Y₃Au₂In (space group P4/mmm) was studied in vdW-DF-cx, where its near-Fermi-level density of states (DOS, window half-width ≈ 0.2 eV) equals 0.663 states/eV per atom.
Within r2SCAN+SOC, A15 Nb₃Sb (under biaxial strain of +2.4% in the (110) plane) is found to have a volume of 18.9 Å³/atom. Experimentally, unstrained Nb3Sb (Pm-3n) has a volume of 18.19 Å³/atom (diffraction).
Within hybrid DFT (HSE06), Rb₂SnH₆ (space group P3̄m1) is found to have an E_form of -0.01 eV/atom.
Within PET-OMat-S (machine-learned potential), RbBiS2 (space group R-3m) is found to have a volume of 29.4 Å³/atom.
Within RPA@r2SCAN, Zr₂InN (space group R3m) is found to have an E_form of -1.14 eV/atom.
CaB₂SiS₆ (space group P1) was studied in DFT (PBEsol) (remark: without LO-TO splitting), where its highest-frequency Γ mode without LO–TO splitting equals 717 1/cm.
Within revPBE0, Ag₂ZnSiO₄ (space group Pc) (under biaxial strain of -3% in the (001) plane) is found to have a calculated minimum direct band gap of 3.228 eV.
GeAsSe (space group Pnna) (under uniaxial strain of +2.25% in the [010] direction) was studied in RS-DDH, where its calculated minimum direct band gap equals 2.197 eV.
Within hybrid DFT (HSE06), BaRh₂As (space group R3̄m) is found to have a softest optical mode frequency at q = 0 (negative if unstable) of 49.51 1/cm.
Cu₃S₂ (space group R32) (in the Pd₃S₂ lattice) was studied in HISS, where its softest optical mode frequency at q = 0 (negative if unstable) equals 78.14 1/cm.
Ti3SiN2 (space group P63/mmc) (on the lattice of Ti3GeN2) was studied in hybrid DFT (HSE06), where its calculated band gap equals 0.00 eV.
W₅Nb₃ (space group P4̄m2) was studied in DFT (r2SCAN), where its calculated density equals 14.66 g cm⁻³, its average nearest-neighbor distance ⟨d_NN⟩ equals 2.640 Å, its a equals 5.143 Å, its c-axis lattice parameter equals 5.128 Å and its average distance from the Nb site to its first coordination shell equals 2.914 Å.
bronze-phase TiO₂ was studied in rigid-ion Morse (force field) (remark: doubtful: it relaxed to a cell whose proportions differ from the given one's by over 8%), where its volume equals 12.3 Å³/atom. In the lab, TiO2 (P42/mnm) shows a volume of 10.38 Å³/atom (diffraction).
Within PBEsol+D3(BJ), In₃Al₂P₄As (space group Imm2) (remark: doubtful: it includes the strain energy of another functional's geometry) is found to have an E_form of -0.26 eV/atom.
Within DFT (PBEsol), InGa₂Ge (space group Pmmm) (remark: without LO-TO splitting) is found to have a highest-frequency Γ mode without LO–TO splitting of 158 1/cm.
Within DFT (PBEsol), half-Heusler TiPtGe (under biaxial strain of +3% in the (110) plane) is found to have a volume of 17.8 Å³/atom.
Mo₃S₅Te (space group Cm) was studied in r2SCAN+D3(BJ), where its a equals 5.583 Å, its b equals 9.665 Å, its c-axis lattice parameter equals 6.669 Å, its calculated density equals 5.520 g cm⁻³, its average nearest-neighbor distance ⟨d_NN⟩ equals 2.435 Å and its angle between the a and c axes of the conventional cell equals 105.7 degrees.
B3AlP3As (space group Amm2) (at 4.5 GPa) was studied in hybrid DFT (HSE06) (remark: without LO-TO splitting), where its highest-frequency Γ mode without LO–TO splitting equals 744 1/cm.
K₂SrSnTe₄ (space group I4̄2m) (uniaxial [100] strain of +1.5%, laterally clamped) was studied in DFT (PBEsol) (remark: without LO-TO splitting), where its highest-frequency Γ mode without LO–TO splitting equals 174 1/cm.
Zn2SSe (space group P63mc) was studied in Stillinger-Weber (force field), where its volume equals 21.4 Å³/atom.
Within GAM, Pt2CuAl (space group Pmmm) (remark: without LO-TO splitting) is found to have a highest-frequency Γ mode without LO–TO splitting of 313 1/cm.
CrIr₃ (space group Pm3̄m) was studied in v2-sregTM, where its net magnetic moment μ equals 0.33 μB/atom.
Ba₄SiGeS₄Se₄ (space group Pm) (under uniaxial strain of -0.75% in the [010] direction) was studied in DFT (r2SCAN), where its softest optical mode frequency at q = 0 (negative if unstable) equals 49.64 1/cm, its relative permittivity ε_r (electronic contribution, averaged over directions) equals 4.829 and its zero-frequency electronic refractive index (directional average) equals 2.197.
Zr₄CN (space group Cmmm) was studied in DFT (r2SCAN), where its near-Fermi-level density of states (DOS, window half-width ≈ 0.2 eV) equals 0.553 states/eV per atom.
MgScCu₂Ag₂ (space group Imm2) was studied in DFT (r2SCAN), where its volume equals 16.7 Å³/atom.
AuInSn (space group F-43m) was studied in LAK, where its E_form equals -0.12 eV/atom.
YPdZn (space group Cmcm) was studied in WC (remark: doubtful: it includes the strain energy of another functional's geometry), where its E_form equals -0.74 eV/atom.
Ta₂VFeCo₂ (space group C2/m) was studied in DFT (PBEsol), where its E_form equals -0.30 eV/atom.
NbAu₅ (space group Cmmm) (uniaxial [001] strain of -2.4%, laterally clamped) was studied in r2SCAN+D3(BJ), where its calculated band gap equals 0.00 eV.
Within SCAN+rVV10, CsSrCO₃F (space group P6̄m2) is found to have a volume of 17.3 Å³/atom.
WRh7 (space group Fm-3m) was studied in PET-MAD-S 1.6 (machine-learned potential) (remark: without LO-TO splitting), where its highest-frequency Γ mode without LO–TO splitting equals 236 1/cm.
Within rev-vdW-DF2, In3GaPSb3 (space group Amm2) is found to have a near-Fermi-level density of states (DOS, window half-width ≈ 0.4 eV) of 0.141 states/eV per atom.